DFT results

crystal & symmetry & case & method & remark & result & lab value \\
\hline
CoAsS & P213 & - & PET-OMat-S+D3(BJ) (machine-learned potential) & - & formation energy -0.58 eV/atom & - \\
ordered Mg$_{0.75}$Cd$_{0.25}$O & C2/m, monoclinic & - & SevenNet-0 (machine-learned potential) & - & formation energy -2.25 eV/atom & - \\
CdCl2-type NiI2 & R-3m & sheet, 3 layers & PBE+D3(BJ) & not the ground state & cleavage energy 0.29 J/m2 & - \\
CaPb3I8 & P-3m1 & - & PET-MAD-S 1.6+D3(BJ) (machine-learned potential) & - & formation energy -1.28 eV/atom & - \\
Al1 B4 Mg1 & Immm, orthorhombic & Hg$_{\mathrm{Al}}$, 1 in 4 & DFT-LDA & - & density of states within about 0.4 eV of the Fermi level 0.173 states/eV per atom & - \\
Hg1 In2 & - & slab model of the (100) surface, about 9 Å thick, with Au for the outermost Hg & DFT-LDA & - & work function 4.37 eV & - \\
Re1 Ru1 & R-3m, rhombohedral & - & GGA-PBEsol & - & density of states within about 0.2 eV of the Fermi level 0.975 states/eV per atom; mean Fermi velocity 5.647 10⁵ m/s & - \\
bct indium & - & Pb$_{\mathrm{In}}$, 1 in 27 & r²SCAN & doubtful & density of states within about 0.4 eV of the Fermi level 0.403 states/eV per atom & - \\
vacancy-ordered double perovskite Rb$_2$WCl$_6$ & Fm-3m, cubic & - & GGA-PBEsol & - & volume 26.5 Å³/atom & volume 27.42 Å³/atom (293 K, diffraction) \\
Mo1 S6 W2 & Cm, monoclinic & W$_{\mathrm{S}}^{0}$ (site 2 of 6), 36-atom cell, from the pure elements & MACE-MPA-0 (machine-learned potential) & doubtful: it includes the strain energy of another functional's geometry & formation energy 5.61 eV & - \\
Fe1 Mo1 Si2 & - & slab model of the (001) surface, about 9 Å thick (on the ordered crystal's own axes), with Cr for the outermost Mo & r²SCAN & - & density of states within about 0.2 eV of the Fermi level 0.511 states/eV per atom; spin polarisation near the Fermi level -10.79 %; largest spin moment on one atom 3.071 μB & - \\
La1 Mn1 Si2 & Cmcm, orthorhombic & - & vdW-DF & - & density of states within about 0.4 eV of the Fermi level 0.511 states/eV per atom; spin polarisation near the Fermi level -22.24 %; largest spin moment on one atom 1.835 μB & ordered moment 2.07 μB (for Mn, 2 K, neutron powder diffraction) \\
titanium nitride & - & - & GGA-PBEsol & doubtful: it includes the strain energy of another functional's geometry & formation energy -1.95 eV/atom & formation enthalpy -80.5 kcal/mol (face-centred cubic) \\
(010) ordered GaP$_{0.25}$As$_{0.25}$Sb$_{0.5}$ surface & Cm, monoclinic & 6.2 Å film & GGA-PBEsol & - & ionization potential 4.89 eV & - \\
ordered MoSe$_{0.5}$S$_{1.5}$ & Cm, monoclinic & ultrathin sheet, 1 layer & vdW-DF-C09 & - & computed band gap 1.72 eV & MoSe0.5S1.5 (alloy, P63/mmc): optical gap 1.79 eV (1 layer, photoluminescence) \\
(100) Ge1 Ni1 Pt1 Si1 surface & Pmn2$_1$, orthorhombic & 5.2 Å film & GGA-PBEsol & - & mean distance to the nearest neighbour 2.319 Å; distance between the film's outermost nuclei 3.549 Å; shortest distance between two atoms 2.230 Å & - \\
(100) orthorhombic zinc germanium nitride surface & Pna2$_1$, orthorhombic & 13.6 Å film & HSE06@PBE & - & ionization potential 6.47 eV & - \\
(0001) alpha-magnesium surface & - & 15.5 Å film & GGA-PBEsol & - & surface energy 0.63 J/m2 & Mg (P63/mmc): mean surface energy 0.79 J/m² \\
Al3 As1 Sb2 & I-4m2, tetragonal & - & DFT-LDA & doubtful & volume 26.3 Å³/atom & - \\
Ga1 O3 Sc1 & Cm, monoclinic & v$_{\mathrm{O}}^{0}$ (next to 1 Ga and 2 Sc), 30-atom cell & PBE0+D3(BJ)-ATM & - & computed widest gap near the Fermi level 3.578 eV; computed gap between filled and empty levels 3.578 eV & - \\
ordered Si$_{0.75}$Ge$_{0.25}$O$_2$ & C2, monoclinic & B$_{\mathrm{Si}}$ (site 1 of 2), 1 in 12 & GGA-PBE & doubtful: it includes the strain energy of another functional's geometry & substitution energy 3.13 eV & - \\
Mo1 Re1 S4 & C2/m, monoclinic & ultrathin sheet, 1 layer & PBE+D3(BJ) & - & mean distance to the nearest neighbour 2.389 Å; height between the outermost atoms 3.310 Å; lattice constant a 3.097 Å; lattice constant b 5.488 Å & - \\
ordered InSe$_{0.75}$S$_{0.25}$ & P3m1, trigonal & - & PET-OMat-S+D3(BJ) (machine-learned potential) & - & bulk modulus 27 GPa & - \\
(11-20) ordered Cd$_{0.5}$Hg$_{0.5}$Te surface & R3m, rhombohedral & 9.2 Å film & GGA-PBEsol & - & mean distance to the nearest neighbour 2.767 Å; distance between the film's outermost nuclei 7.446 Å; shortest distance between two atoms 2.759 Å & - \\
TiIrO4 & I-4m2 & (100) surface, 3.9 Å film & GGA-PBE & - & mean distance to the nearest neighbour 1.875 Å; distance between the film's outermost nuclei 2.365 Å; shortest distance between two atoms 1.754 Å & - \\
Al1 N3 Sc2 & P-3m1, trigonal & - & HSE & - & computed widest gap near the Fermi level 1.440 eV; computed gap between filled and empty levels 1.440 eV & - \\
ordered In$_{0.5}$Ga$_{0.5}$Se$_{0.5}$Te$_{0.5}$ & Cm, monoclinic & ultrathin sheet, 1 layer & PBE+D3(BJ) & - & cleavage energy 0.27 J/m2 & - \\
(110) 3C-silicon carbide surface & F-43m, cubic & 7.7 Å film, hydrogen-capped & PBE0@PBE & - & computed band gap 3.68 eV & bulk SiC (3C, F-43m): band gap 2.36 eV (298 K) \\
F6 Na1 Rb2 Sc1 & Fm-3m, cubic & - & GGA-PBEsol & - & volume 15.8 Å³/atom & - \\
Fe2 O14 P4 Sr1 & P-1, triclinic & - & r²SCAN & not the ground state & largest spin moment on one atom 3.989 μB & - \\
yttrium orthoaluminate & R-3c, rhombohedral & - & r²SCAN & - & volume 10.1 Å³/atom & YAlO3 (P63/mmc): volume 12.34 Å³/atom (diffraction) \\
ordered Al$_{0.2}$In$_{0.6}$Ga$_{0.2}$P$_{0.6}$As$_{0.4}$ & Pm, monoclinic & - & GGA-PBEsol & - & energy of mixing from In4GaP3As2 and Al4GaP3As2 in the R3m structure 7.071 meV/atom & - \\